Simulation summary

Formula & Symmetry & System & Method & Remark & Result & lab value \\
\hline
MoO$_{3}$ (molybdenum trioxide) & #146 & (11$\bar{2}$3)-oriented surface & DFT (r2SCAN) & - & surface energy 0.48 J/m² & - \\
Sr$_{3}$WO$_{6}$ (tristrontium tungstate) & #78 & - & r2SCAN+U & - & formation energy -2.98 eV per atom & - \\
alpha-potassium alanate & - & - & r2SCAN+rVV10 & - & formation energy -0.28 eV per atom & formation enthalpy = -183.7 kJ/mol (single crystal, 298 K) \\
Zn$_{2}$Te$_{3}$I$_{4}$ & #164 & - & r2SCAN+D4 & - & density 5.63 g/cm³; energy above competing phases 116 meV/atom & - \\
ordered Ba$_{0.5}$Sr$_{0.5}$LaO$_{2}$ & #123 & - & DFT (r2SCAN) & - & formation energy -2.88 eV per atom & - \\
ordered Ge$_{0.5}$Si$_{0.5}$As & #156 & - & r2SCAN+D4 & - & volume 23.6 Å³ per atom & - \\
BaLu$_{2}$ZnO$_{5}$ & #62 & - & DFT (r2SCAN) & - & shear modulus 73 GPa; Young's modulus 188 GPa & - \\
(112)-oriented Sc$_{4}$MgAg$_{3}$ surface & #47 & - & DFT (r2SCAN) & - & surface energy 1.22 J/m² & - \\
Tl$_{2}$CoMnO$_{6}$ & #14 & carriers: electrons & HSE06 with spin-orbit coupling where it matters & without spin-orbit coupling & electron effective mass 0.29 electron masses & - \\
(001)-oriented BaTaVO$_{6}$ surface & #26 & - & r2SCAN+rVV10 & may be polar & surface energy 0.96 J/m² & - \\
Ag2Hg & Immm & (010) surface & r2SCAN+rVV10 & - & surface energy 1.12 J/m² & - \\
CsCl-type nickel monoaluminide & - & - & DFT (r2SCAN) & - & shear modulus 85 GPa; Young's modulus 220 GPa & shear modulus = 71.5 GPa (polycrystal, 295 K), Young's modulus = 206 GPa (B2) \\